formula & space group & expt. & theory & average volume per atom [A^3/atom] \\
\hline
CoPt3 & Pm-3m & volume 14.06 Å³/atom (diffraction) & TPSS & 14.4 \\